First-principles data

r2SCAN+U run on NiCo₃GeO₈ in #160 finished: density = 5.66 g/cc, ΔE vs. competing phases = 122 meV per atom, DOS(E_F) = 0.15 per eV per atom
hybrid DFT (HSE06) run on Cs₃Rb₂Br₂Cl₃ in #139 finished: calculated smallest direct gap = 5.79 eV
r2SCAN+rVV10 run on BaSrSbCl in #62 finished: ΔH_f = -1.95 eV/atom
DFT (r2SCAN) run on Na₂MgGeS₄ in #82 finished: calculated band gap E_g = 3.44 eV
Slack's formula on r2SCAN+rVV10's elastic constants run on KAgO2 in Cmcm finished: Slack-model lattice thermal conductivity κ_L at 300 K = 0.7 W m-1 K-1
DFT (r2SCAN) run on ordered In₀.₂Al₀.₈As in #4 finished: V/N = 23.9 Å3/atom
hybrid DFT (HSE06) run on BiCuSeCl₂ in #63 finished: calculated smallest direct gap = 1.69 eV [experimental value: BiCuSeCl2 (Pnma): band gap = 1.33 eV (powder, 300 K, diffuse reflectance)]
DFT (r2SCAN) run on Ag(NO₂)₂ in #12 finished: ΔH_f = -0.15 eV/atom
DFT (r2SCAN) run on EuTaWB₆ in #44 finished: incompressibility = 228 GPa
DFT (r2SCAN) run on TlRuO₃ in #167 finished: ΔH_f = -1.05 eV/atom
DFT (PBE) run on Sm2CrN3 in Immm, no spin finished: elastic shear modulus = 103 GPa, Young's modulus of elasticity = 257 GPa
r2SCAN+rVV10 run on CsAu in #225 finished: net magnetization = 0.00 μ_B/atom
r2SCANh run on orthorhombic antiperovskite Ca₃AsN finished: V/N = 21.3 Å3/atom [experimental value: volume = 21.59 Å³/atom (diffraction)]
DFT (r2SCAN) run on Cr₅B₃ in #140 finished: density = 6.73 g/cc, ΔE vs. competing phases = 38 meV per atom, cohesive energy = 4.78 eV/atom, DOS(E_F) = 0.70 per eV per atom
DFT (PBE) run on Hf3TaIr2Ge2 in Amm2 finished: V/N = 18.2 Å3/atom
r2SCAN+rVV10 run on K₂ZnSnSe₄ in #121 finished: V/N = 26.7 Å3/atom
hybrid DFT (HSE06) run on K₂SrP₄O₁₂ in #82 finished: V/N = 15.3 Å3/atom [experimental value: volume = 14.74 Å³/atom (296 K, diffraction)]
DD-r2SCANH with spin-orbit coupling run on BaSrIrH5 in P-4m2 finished: minimum direct energy gap less the fundamental gap with the dielectric-dependent hybrid DD-r²SCANH = 0.04 eV
r2SCAN+U+rVV10 run on Sr₃MnTa₂O₉ in #164 finished: ΔH_f = -3.23 eV/atom
DFT (r2SCAN) run on HgTcO₄ in #148 finished: ΔH_f = -1.18 eV/atom
r2SCAN+rVV10 run on NaLi2AlF6 in I41/acd finished: net magnetization = 0.00 μ_B/atom
r2SCAN+U run on NiReF6 in R-3 finished: energy difference ΔE = E(AFM) − E(FM) with both states in the same structure = -40.6 meV per magnetic atom, change in E_AFM − E_FM per 1% volume expansion = 1.68 meV per magnetic atom, volume change on going from antiparallel to parallel spin order = 1.60 %, ratio of local moment magnitudes in the ferromagnetic state to those in the antiferromagnetic state = 1.02, magnitude of the change in the energy difference between parallel and antiparallel spin configurations on 1% volume expansion = 1.68 meV per magnetic atom, unsigned relative volume change to equalize the energies of the two spin orders = 22.9 %
DFT (r2SCAN) run on BaTi2SnO6 in I4mm finished: ΔH_f = -2.94 eV/atom
DFT (r2SCAN) run on ordered Ta₀.₅Nb₀.₅C in #166 finished: V/N = 11.2 Å3/atom